* L12 Pt₃Ga: PBE average volume per atom 15.3 Å3/atom; vs experimental value: Pt3Ga (P4/mbm): volume 14.76 Å³/atom (diffraction)
* In2PAs (P3m1): GFN1-xTB (tight binding) average volume per atom 27.3 Å3/atom
* Na₂TaBiO₆ (No. 123), +2% uniaxial strain parallel to [100]: MACE-MPA-0 (machine-learned potential) average volume per atom 13.9 Å3/atom
* Se (No. 152), +3% equibiaxial strain in (0001): PBE+D3(BJ) average volume per atom 25.5 Å3/atom; vs experimental value: unstrained Se (P3121): volume 27.26 Å³/atom (diffraction)
* SrCaFe₂Bi₄ (No. 99): PBE (remark: not the ground state) average volume per atom 27.6 Å3/atom
* CdZnSSe (No. 156): Stillinger-Weber (force field) average volume per atom 23.8 Å3/atom
* NiSi2 (Fm-3m): r2SCAN average volume per atom 13.1 Å3/atom; vs experimental value: volume 13.17 Å³/atom (diffraction)
* corundum-type Ti2O3 (R-3c), +2% biaxial strain in the (0001) plane: GFN1-xTB (tight binding) average volume per atom 9.6 Å3/atom; vs experimental value: unstrained Ti2O3 (R-3c): volume 10.44 Å³/atom (diffraction)
* B2 ScCd, P = 1 GPa: CHGNet 0.3.0 (machine-learned potential) average volume per atom 22.0 Å3/atom
* InAlPSb (No. 25): PET-MAD-S 1.6 (machine-learned potential) average volume per atom 27.2 Å3/atom
* PbSi₆C₅Ge₂ (No. 160): GFN1-xTB (tight binding) average volume per atom 15.5 Å3/atom
* hexagonal Rb₃Sb: PET-OMat-S (machine-learned potential) average volume per atom 51.1 Å3/atom
* tsumoite (BiTe), +1.6% equibiaxial strain in (0001): GFN1-xTB (tight binding) average volume per atom 31.2 Å3/atom; vs experimental value: unstrained BiTe (P-3m1): volume 33.94 Å³/atom (diffraction)
* Ru₂Si (No. 62), +2% equibiaxial strain in (100): PET-OMat-S (machine-learned potential) average volume per atom 13.5 Å3/atom
* TaMo₃S₈ (No. 187), -0.5% equibiaxial strain in (0001): r²SCAN+D3(BJ) average volume per atom 18.1 Å3/atom
* HfNb₂N₃ (No. 10), P = 15 GPa: WC average volume per atom 10.5 Å3/atom
* In3PAs2 (P3m1): GFN1-xTB (tight binding) average volume per atom 27.5 Å3/atom
* Hf₂ZrNbO₈ (No. 21): PBE average volume per atom 14.1 Å3/atom
* Cd₄SnSiO₈ (No. 82): MACE-MPA-0 (machine-learned potential) average volume per atom 15.3 Å3/atom
* RbGaCuAs₂ (No. 115), P = 8 GPa: PET-MAD-S 1.6 (machine-learned potential) average volume per atom 22.6 Å3/atom
* Ti3MoAl8 (Amm2), -0.75% uniaxial strain along [100]: MACE-MPA-0 (machine-learned potential) average volume per atom 15.6 Å3/atom
* Hf₄CN₃ (No. 166): PET-MAD-S 1.6 (machine-learned potential) average volume per atom 11.9 Å3/atom
* CoRuAl2 (P4/mmm): r2SCAN average volume per atom 12.3 Å3/atom
* BaSrTi2O6 (Pm): PBE+U (remark: doubtful) average volume per atom 12.8 Å3/atom
* EuFe2Ga9 (P6/mmm): PBE+U average volume per atom 17.8 Å3/atom
* Sc₂GaAl₂Sb₅ (No. 9): PBEsol average volume per atom 31.2 Å3/atom
* LaCuOSe (No. 129): PBE average volume per atom 18.4 Å3/atom; vs experimental value: volume 18.19 Å³/atom (diffraction)
* SrMnO3 (C2221), +3% biaxial strain in the (001) plane: SevenNet-l3i5+D3(BJ) (machine-learned potential) (remark: not the ground state) average volume per atom 12.6 Å3/atom; vs experimental value: unstrained SrMnO3 (P63/mmc): volume 11.64 Å³/atom (diffraction)
* CoZnO₃ (No. 148), +1% uniaxial strain parallel to [0001]: MACE-MPA-0 (machine-learned potential) average volume per atom 9.7 Å3/atom
* Ta2HfTiO8 (Immm): MACE-MPA-0 (machine-learned potential) average volume per atom 11.9 Å3/atom
* SnGe₂Te₃ (No. 8): PBE average volume per atom 30.0 Å3/atom
* SrCaV2O6 (P4/mmm): PBE average volume per atom 11.3 Å3/atom